According to HSE06+D3, a two-dimensional (2D) nanosheet of alpha-magnesium dichloride (4-layer) has a calculated smallest direct gap of 7.199 eV. In experiments on bulk MgCl2 (R-3m), the band gap is 9.2 eV.

According to HISS, Ti3ZnO (space group Cmcm) has a density of states within about 0.4 eV of the Fermi level of 0.417 states/eV per atom.

At the HSE06 level, the (001) surface of CoCu3Sn6 (space group No. 14) (9.1 Å thick film) (remark: doubtful: it includes the strain energy of another functional's geometry) shows a surface energy of 0.77 J/m2.

According to PET-MAD-S 1.6 (machine-learned potential), cadmium(II) chloride (space group No. 43) (remark: doubtful: it relaxed to a cell whose proportions differ from the given one's by over 8%) has a volume of 29.3 Å³/atom. In the lab, CdCl2 (R-3m) shows a volume of 24.94 Å³/atom (diffraction).

At the PBEsol level, neutral Ir_Rh in Ir3Rh (space group No. 123) (supercell size: 32 atoms) shows a density of states within about 0.4 eV of the Fermi level of 0.997 states/eV per atom.

At the r2SCAN level, neutral V_H (2-fold site) in Cu2F2H3KO8P2 (space group No. 12) (supercell size: 36 atoms) shows a mean outward shift of the defect site's first shell of neighbours of 0.116 Å and a largest shift of a host atom of 0.650 Å.

At the MACE-MPA-0 (machine-learned potential) level, Mg8In6AlCd (space group I4/mmm) shows a volume of 22.8 Å³/atom.

According to r2SCAN, Ni substituting for Ru in La4RuZn2 (space group C2/m) (1 in 4) has a density of states within about 0.4 eV of the Fermi level of 0.869 states/eV per atom.

According to HSEsol, a (110) film of Ti2MoAl (about 14 Å thick, with W for the outermost Ti) has a calculated band gap of 0.00 eV.

At the r2SCAN level, CoF6Sn (space group No. 148) shows a largest spin moment on one atom of 2.708 μB.

According to PBEsol, AlMoRu (space group No. 107) has a bulk modulus of 232 GPa.

According to HSE06, neutral V_Ge in C2Ge2Si3Sn (space group No. 5) (supercell size: 32 atoms) has a calculated widest gap near the Fermi level of 0.232 eV and a calculated gap between filled and empty levels of 0.232 eV.

At the r2SCAN level, neutral V_S (site 2 of 4) in Hf2S4Se2Ta (space group No. 156) (36-atom simulation cell, with respect to the elemental phases) (remark: doubtful: it includes the strain energy of another functional's geometry) shows a formation energy of 2.70 eV.

At the r2SCAN level, Cu2Sc2Sn (space group No. 127) shows a volume of 17.8 Å³/atom.

At the PBEsol level, MnNiO8Se2 (space group No. 164) (remark: not the ground state) shows a largest spin moment on one atom of 4.389 μB.

According to SCAN, InAl3P4 (space group Pm) has a calculated widest gap near the Fermi level of 1.852 eV and a calculated gap between filled and empty levels of 1.852 eV.

According to PBEsol, Pt7Au2 (space group P-31m) has a density of states within about 0.2 eV of the Fermi level of 1.338 states/eV per atom.

According to PBEsol, the (100) surface of Ca2CdAsSb (space group Cmc21) (4.4 Å film) has an electron affinity of 3.39 eV.

At the r2SCAN+D3(BJ)-ATM+SOC level, Sb_As (next to 4 Ga) in As8Ga5In3 (space group No. 42) (1 out of 16) (remark: doubtful: it includes the strain energy of another functional's geometry) shows a substitution energy of 0.55 eV.

At the optB88-vdW level, the (110) surface of Ba3O2 (space group No. 109) (5.5 Å thick film) shows a density of states within about 0.2 eV of the Fermi level of 0.439 states/eV per atom.

According to vdW-DF-cx, AlSiSrZn2 (space group No. 5) has a density of states within about 0.4 eV of the Fermi level of 0.233 states/eV per atom.

At the TASK level, neutral V_Y (site 1 of 2) in N2ScY (space group No. 47) (supercell size: 24 atoms) (remark: doubtful: the moment doesn't fit the electron count, so bands are partly filled on this k-mesh) shows a net spin moment of the cell of 2.75 μB and a largest spin moment on one atom of 0.316 μB.

At the PBEsol level, CMn2Sc2Si2 (space group No. 139) shows a magnetic moment of 0.15 μB/atom.

At the HSE06 level, the (111) surface of L1₂-ordered AgPd3 (9.0 Å thick film) shows a density of states within about 0.2 eV of the Fermi level of 0.711 states/eV per atom.

At the MACE-MPA-0 (machine-learned potential) level, HfO4V (space group No. 13) shows a volume of 10.7 Å³/atom.

At the r2SCAN level, Ir_V in lutetium orthovanadate (space group No. 15) (1 out of 4) shows a substitution energy of 8.22 eV.

At the PET-OMat-S (machine-learned potential) level, a neutral Mn vacancy in YMn2Al2C (space group P4/mmm) (24-atom cell, from the pure elements) shows a formation energy of 1.88 eV.

According to rVV10, titanium tritelluride (space group No. 11) has a volume of 28.4 Å³/atom.

At the r2SCAN level, Hg substituting for Ga in Ti4GaC2S (space group P-6m2) (1 in 4) shows a substitution energy of 0.84 eV.

According to r2SCAN, the (10-10) surface of Ag5Se (space group No. 189) (13.1 Å thick film) has a surface energy of 0.59 J/m2.

At the r2SCAN level, the (001) surface of TaTi2O6 (space group P42/mnm) (8.9 Å film) shows an electron affinity of 3.36 eV.

According to SG4, the (100) surface of ZrRhCuSi2 (space group I-4m2) (5.6 Å film) has a density of states within about 0.2 eV of the Fermi level of 0.924 states/eV per atom.